## K2V3O8 in P4bm
r²SCAN+rVV10 results
G: 23 GPa
Young's modulus (Y): 58 GPa

## Li₃Y₃NiSi₂ in P-62m
r2SCAN results
ΔE_f: -0.43 eV per atom

## Rb₂TlGaF₆ in Fm-3m
HSE06 results
theoretical smallest direct gap: 6.15 eV

## Cs₂AgF₆ in I4/mmm
r2SCAN results
mass density: 4.36 g/cm³
decomposition energy ΔE_d (compound minus competing phases): -36 meV per atom
E_coh: 3.09 eV per atom

## RbKPtC₂ in P2₁/m
r²SCAN+rVV10 results
ΔE_f: -0.13 eV per atom

## LiV2Cl6 in Pnnm
r2SCAN results
cell volume per atom: 20.4 Å³/atom

## alpha-uranyl hydroxide
r²SCAN+rVV10 results
cell volume per atom: 10.5 Å³/atom
experimental value: UO2(OH)2 (Pbca): volume 12.59 Å³/atom (diffraction)

## Mn₂Ge₃O₈ in P6₃mc
r²SCAN+U+rVV10 results
total magnetic moment per atom: 0.00 Bohr magnetons per atom

## LiNbO3-type zinc metastannate
HSE06 results
theoretical E_gap: 3.21 eV
experimental value: band gap 3.4 eV

## LiAgSe in P4/nmm
HSE06 results
theoretical smallest direct gap: 1.60 eV

## cerium monotelluride (CeTe) in Cmcm
PBE results
total magnetic moment per atom: 0.81 Bohr magnetons per atom

## Ti₂SBr₄ in Cm
r²SCAN+rVV10 results
ΔE_f: -1.46 eV per atom

## LiTiCl3 in F222
r²SCAN+U+rVV10 results
mass density: 2.63 g/cm³

## KCuPd₂O₄ in P4₂/mmc
r2SCAN results
mass density: 6.77 g/cm³
E_coh: 3.81 eV per atom
DOS at the Fermi level: 0.127 per eV per atom

## CsUNbO₆ in P2₁/c
r²SCAN+rVV10 results
theoretical smallest direct gap: 2.65 eV

## BVO (BiVO₄) in P3₂21
PBE results
mass density: 4.86 g/cm³
decomposition energy ΔE_d (compound minus competing phases): 23 meV per atom
E_coh: 5.36 eV per atom
experimental value: BiVO4 (pucherite, Pbcn): density 6.57 g/cm³

## Sr₄Co₂Fe₂O₁₁ in Immm
r2SCAN results
largest local moment: 3.31 μ_B
saturation magnetic polarisation J_s: 0.00 T
Fermi-level spin polarization magnitude: 0.0 %
energy of the lowest non-ferromagnetic order relative to the ferromagnetic state: -137 meV per magnetic atom

## V₂BeH₆ in Immm
r2SCAN results
largest local moment: 0.84 μ_B
saturation magnetic polarisation J_s: 0.00 T
Fermi-level spin polarization magnitude: 0.0 %
energy of the lowest non-ferromagnetic order relative to the ferromagnetic state: -15 meV per magnetic atom

## LiLaGe in P6₃mc
PBE results
ΔE_f: -0.67 eV per atom

## CoNbCl₆ in R3
r²SCAN+U+rVV10 results
ΔE_f: -1.31 eV per atom

## Ge₂O₃ in R-3
r2SCAN results
total magnetic moment per atom: 0.00 Bohr magnetons per atom

## Mn₃Ru in P4/mmm
r2SCAN results
compression modulus: 134 GPa

## Y₃GaO₆ in Cmc2₁
HSE06 results
cell volume per atom: 13.2 Å³/atom

## LaCu₃Se₃ in R-3
r²SCANh results
total magnetic moment per atom: 0.00 Bohr magnetons per atom